r²SCAN+rVV10 run on W3MoSe4Te4 (Pm) finished: a-axis lattice constant = 6.088 Å, lattice constant b = 3.387 Å, lattice parameter c = 14.34 Å
r2SCAN run on C15 HfW2, vanadium-for-W substitution, substituted fraction x = 1/16 finished: a-axis lattice constant = 7.567 Å, average distance from the impurity site to the 6 nearest atoms = 2.649 Å, relative change in volume per atom = -0.751 %
PBE run on Ag9InSnSb (P4mm) finished: a-axis lattice constant = 4.237 Å, lattice parameter c = 12.97 Å
PBEsol run on WSeTe, Nb_W in a sheet, substituted fraction x = 1/12 finished: a-axis lattice constant = 3.392 Å, z_max − z_min of the atomic positions = 3.523 Å, average distance from the impurity site to the 6 nearest atoms = 2.663 Å, relative change in area per atom = 0.601 %
PBE run on TiSi4C5 (R3m), P_C (site 2 of 5), substituted fraction x = 1/20 finished: a-axis lattice constant = 3.166 Å, lattice parameter c = 39.30 Å, average distance from the impurity site to the 4 nearest atoms = 2.179 Å, relative change in volume per atom = 3.074 %
PBEsol run on Cs2Pt3S4 (Fmmm) finished: a-axis lattice constant = 6.417 Å, lattice constant b = 10.91 Å, lattice parameter c = 13.58 Å, mass density = 6.842 g/cc, mean NN distance = 2.639 Å, average distance d_avg from Cs to the 17 nearest atoms = 3.827 Å; vs experimental value: a = 6.39, b = 10.86, c = 13.6 Å (diffraction, on the paper's own axes)
PBEsol run on GaB3As3Sb (Pmm2) finished: a-axis lattice constant = 3.588 Å, lattice constant b = 3.599 Å, lattice parameter c = 10.38 Å
PBE run on CdSnPBi (R3m) finished: a-axis lattice constant = 4.482 Å, lattice parameter c = 22.41 Å